DFT results

Compound & Space group & expt. & Method & Remark & ΔH_f [eV atom⁻¹] \\
\hline
Pt1 S2 Se2 W1 & P2/m, no. 10 & - & PBE & doubtful: it includes the strain energy of another functional's geometry & -0.24 \\
CsLiMoO₄ (cesium lithium molybdate) & Cm, no. 8 & - & PBEsol & - & -2.10 \\
NbPtSe4 & P21/m & - & r2SCAN & doubtful: it includes the strain energy of another functional's geometry & -0.66 \\
Mg6 S3 Se2 Te1 & Cm, no. 8 & - & PBEsol & - & -1.24 \\
Al4 B2 N3 Sb3 & P3m1, no. 156 & - & PET-MAD-S 1.6 (machine-learned potential) & doubtful: it includes the strain energy of another functional's geometry & -0.05 \\
Cu1 Mg1 O4 Pb2 & P4/mmm, no. 123 & - & MACE-MPA-0 (machine-learned potential) & - & -1.08 \\
Ge3 Se2 Sn1 Te2 & Pm, no. 6 & - & LDA & - & -0.15 \\
CdInS2Cl & P2/m & - & PBE & doubtful: it includes the strain energy of another functional's geometry & -0.53 \\
Ge1 Mn1 Pt1 Si1 & P2₁, no. 4 & - & PET-OMat-S (machine-learned potential) & - & -0.30 \\
tetragonal lead titanate & - & formation enthalpy -1194 kJ/mol (298 K, Kubaschewski's thermochemical tables) & PBEsol & - & -2.41 \\
Cr1 Mo4 N6 Ta1 & P3m1, no. 156 & - & LDA & doubtful: it includes the strain energy of another functional's geometry & -1.14 \\
Na1 O6 Sc1 Ti2 & P4/mmm, no. 123 & - & r2SCAN+rVV10 & doubtful: it includes the strain energy of another functional's geometry & -3.13 \\